Calculated properties

Compound, Symmetry, Theory, Result, measured
calcite CaCO3, "R-3c, #167", BLYP, a 5.076 Å; lattice parameter c 17.415 Å, "a = 4.99, c = 17.062 Å (calcite, powder, precipitated at 80 C, no additive, XRD)"
BaGa2Ge2O8, "P21/c, #14", PBE0, a 8.794 Å; unit cell dimension b 9.968 Å; lattice parameter c 9.423 Å; β 90.40 °, -
Rb3Nb2AsSe11, "Cc, #9", B3LYP, a 15.762 Å; unit cell dimension b 14.258 Å; lattice parameter c 10.501 Å; β 98.35 °, -
hexagonal La2O3, -, B3LYP, a 3.952 Å; lattice parameter c 6.264 Å, "a = 3.94, c = 6.13 Å (hexagonal)"
Cu3Au-type Pd3Sn, -, r2SCANh, a 3.991 Å, a = 3.97 Å (cubic (fcc))
hexagonal La2O2S, "P-3m1, #164", B3LYP, a 4.091 Å; lattice parameter c 7.040 Å, "a = 4.051, c = 6.943 Å (A-type rare earth oxide)"
K2EuSiSe5, "P21/c, #14", PBEsol, a 11.570 Å; unit cell dimension b 9.756 Å; lattice parameter c 8.746 Å; β 90.53 °, -
columbite NiNb2O6, -, r2SCAN+rVV10, a 13.994 Å; unit cell dimension b 5.663 Å; lattice parameter c 5.000 Å, "a = 14.022, b = 5.675, c = 5.015 Å (diffraction, on the paper's own axes)"